Computed values

With MACE-MPA-0 (machine-learned potential), we obtain for RbO3Br (space group R3m) (remark: doubtful: it relaxed to a cell whose proportions differ from the given one's by over 8%) a second-order elastic constant C44 of 10.41 GPa, a VRH Poisson's ratio of 0.260, a polycrystalline longitudinal sound velocity of 2.940 km/s, a polycrystalline transverse sound velocity of 1.674 km/s and a Debye characteristic temperature from elastic data of 202.5 K.
Calculations on TaNbMo2 (space group Fm-3m) with DFT (PBEsol) yield a second-order elastic constant C44 of 73.02 GPa, a polarization-averaged intraband plasma energy of 8.250 eV, a ⟨ρλ⟩ (orientational average) of 6.517 10⁻¹⁶ Ω m², a VRH Poisson's ratio of 0.332, a polycrystalline longitudinal sound velocity of 5.526 km/s and a polycrystalline transverse sound velocity of 2.771 km/s.
With MACE-MPA-0 (machine-learned potential), we obtain for Ta3Ru2W (space group P4/mmm) a second-order elastic constant C44 of 83.66 GPa, a VRH Poisson's ratio of 0.354, a polycrystalline longitudinal sound velocity of 4.786 km/s, a polycrystalline transverse sound velocity of 2.276 km/s and a Debye characteristic temperature from elastic data of 300.0 K.
With DFT (PBEsol), we obtain for tetragonal palladium(II) oxide (space group P4_2/mmc) a second-order elastic constant C44 of 26.69 GPa, a VRH Poisson's ratio of 0.410, a polycrystalline longitudinal sound velocity of 5.271 km/s, a polycrystalline transverse sound velocity of 2.059 km/s and a Debye characteristic temperature from elastic data of 300.0 K.
With PET-OMAD-S (machine-learned potential), we obtain for InBNAs (space group R3m) a second-order elastic constant C44 of 42.01 GPa, a VRH Poisson's ratio of 0.276, a polycrystalline longitudinal sound velocity of 5.728 km/s, a polycrystalline transverse sound velocity of 3.184 km/s and a Debye characteristic temperature from elastic data of 430.2 K.
Calculations on Si2GeSn (space group P-4m2) (+1% biaxial strain in the (001) plane) with DFT (PBEsol) yield a second-order elastic constant C44 of 55.27 GPa, an E_strain of 1.759 meV per atom, a ⟨σ∥⟩ (tension positive) of 1.168 GPa, a VRH Poisson's ratio of 0.223, a polycrystalline longitudinal sound velocity of 5.444 km/s and a polycrystalline transverse sound velocity of 3.252 km/s.
With PET-OMAD-S (machine-learned potential), we obtain for TaNbB2 (space group P4/mmm) a second-order elastic constant C44 of 134.0 GPa, a VRH Poisson's ratio of 0.216, a polycrystalline longitudinal sound velocity of 6.652 km/s, a polycrystalline transverse sound velocity of 4.003 km/s and a Debye characteristic temperature from elastic data of 575.9 K.
With PET-OMAD-S (machine-learned potential), we obtain for rutile-type osmium dioxide (at 7.5 GPa) a second-order elastic constant C44 of 86.81 GPa and a VRH Poisson's ratio of 0.393.
With DFT-LDA, we obtain for Sn3Si5 (space group P-4m2) a second-order elastic constant C44 of 53.36 GPa, a VRH Poisson's ratio of 0.250, a Vickers hardness predicted by an empirical model of 6.479 GPa, a polycrystalline longitudinal sound velocity of 5.526 km/s, a polycrystalline transverse sound velocity of 3.191 km/s and a Debye characteristic temperature from elastic data of 363.3 K.
Calculations on Zn3STe2 (space group I-4m2) with PET-MAD-S 1.6+D3(BJ) (machine-learned potential) yield a second-order elastic constant C44 of 37.89 GPa, a VRH Poisson's ratio of 0.286, a polycrystalline longitudinal sound velocity of 4.186 km/s, a polycrystalline transverse sound velocity of 2.292 km/s and a Debye characteristic temperature from elastic data of 260.7 K.
With optB88-vdW, we obtain for HfSiC2 (space group R3m) (remark: doubtful: the cell is unstable against strain in DFT) a second-order elastic constant C44 of 6.74 GPa and a VRH Poisson's ratio of 0.385.
With PET-OMAD-S (machine-learned potential), we obtain for In2AlSbAs2 (space group I-4m2) a second-order elastic constant C44 of 30.79 GPa, a VRH Poisson's ratio of 0.304, a Vickers hardness predicted by an empirical model of 3.498 GPa, a polycrystalline longitudinal sound velocity of 3.988 km/s, a polycrystalline transverse sound velocity of 2.116 km/s and a Debye characteristic temperature from elastic data of 231.2 K.
With PBE+D3(BJ), we obtain for GaBNAs (space group P-6m2) a second-order elastic constant C44 of 6.84 GPa and a VRH Poisson's ratio of 0.258.
With MACE-MPA-0 (machine-learned potential), we obtain for VWGe4 (space group P4/mmm) a second-order elastic constant C44 of 101.9 GPa, a VRH Poisson's ratio of 0.191, a polycrystalline longitudinal sound velocity of 5.362 km/s, a polycrystalline transverse sound velocity of 3.314 km/s and a Debye characteristic temperature from elastic data of 439.8 K.
With PET-OMAD-S (machine-learned potential), we obtain for ε-zirconium dihydride a second-order elastic constant C44 of 22.99 GPa, a VRH Poisson's ratio of 0.416, a polycrystalline longitudinal sound velocity of 5.230 km/s, a polycrystalline transverse sound velocity of 1.982 km/s and a Debye characteristic temperature from elastic data of 322.6 K.
Calculations on YB2C2 (space group P4/mbm) with PET-OMAD-S (machine-learned potential) yield a second-order elastic constant C44 of 91.84 GPa, a VRH Poisson's ratio of 0.210, a polycrystalline longitudinal sound velocity of 8.978 km/s, a polycrystalline transverse sound velocity of 5.441 km/s and a Debye characteristic temperature from elastic data of 832.0 K. In the lab, it shows a Debye temperature of 680 K (polycrystal, calorimetric, T^3 term of the heat capacity).
Calculations on RbICl2 (rubidium dichloroiodide) (space group R-3m) with PET-OMat-S (machine-learned potential) yield a second-order elastic constant C44 of 4.00 GPa, a VRH Poisson's ratio of 0.420, a polycrystalline longitudinal sound velocity of 1.875 km/s, a polycrystalline transverse sound velocity of 0.696 km/s and a Debye characteristic temperature from elastic data of 70.93 K.
Calculations on tetragonal lanthanum vanadate (space group I4_1/amd) with PET-OMAD-S (machine-learned potential) yield a second-order elastic constant C44 of 20.09 GPa, a VRH Poisson's ratio of 0.286, a polycrystalline longitudinal sound velocity of 4.695 km/s, a polycrystalline transverse sound velocity of 2.571 km/s and a Debye characteristic temperature from elastic data of 342.6 K.
With PET-OMAD-S (machine-learned potential), we obtain for Al3P2Sb (space group P3m1) a second-order elastic constant C44 of 30.79 GPa, a VRH Poisson's ratio of 0.295, a Vickers hardness predicted by an empirical model of 4.942 GPa, a polycrystalline longitudinal sound velocity of 5.949 km/s, a polycrystalline transverse sound velocity of 3.207 km/s and a Debye characteristic temperature from elastic data of 374.7 K.
With PET-OMAD-S (machine-learned potential), we obtain for hcp Y (space group P63/mmc) (at 4 GPa) a second-order elastic constant C44 of 22.58 GPa, a VRH Poisson's ratio of 0.295, a polycrystalline longitudinal sound velocity of 3.839 km/s, a polycrystalline transverse sound velocity of 2.071 km/s and a Debye characteristic temperature from elastic data of 225.6 K. Experimentally, Y (P63/mmc) at ambient pressure has a C44 of 24.3 GPa (single crystal), a Poisson's ratio of 0.243 (polycrystal, 295 K), a longitudinal speed of sound of 4.38 km/s and a transverse speed of sound of 2.52 km/s. Experimentally, Y (hexagonal, P63/mmc) at ambient pressure has a Debye temperature of 256 K (low-temperature value).
With PET-OMat-S (machine-learned potential), we obtain for TiSiC2 (space group R3m) a second-order elastic constant C44 of 30.06 GPa and a VRH Poisson's ratio of 0.329.
With DFT (PBEsol), we obtain for NaMgAs (space group P4/nmm) a second-order elastic constant C44 of 16.00 GPa, a VRH Poisson's ratio of 0.250, a polycrystalline longitudinal sound velocity of 4.624 km/s, a polycrystalline transverse sound velocity of 2.669 km/s and a Debye characteristic temperature from elastic data of 311.4 K.
Calculations on TiTaNbC3 (space group I4mm) with PET-OMAD-S (machine-learned potential) yield a second-order elastic constant C44 of 125.1 GPa, a VRH Poisson's ratio of 0.255, a polycrystalline longitudinal sound velocity of 7.274 km/s, a polycrystalline transverse sound velocity of 4.174 km/s and a Debye characteristic temperature from elastic data of 627.4 K.
Calculations on Ti2RuCu (space group P4/mmm) with PET-OMAD-S (machine-learned potential) yield a second-order elastic constant C44 of 72.10 GPa, a VRH Poisson's ratio of 0.321, a polycrystalline longitudinal sound velocity of 5.679 km/s, a polycrystalline transverse sound velocity of 2.917 km/s and a Debye characteristic temperature from elastic data of 402.8 K.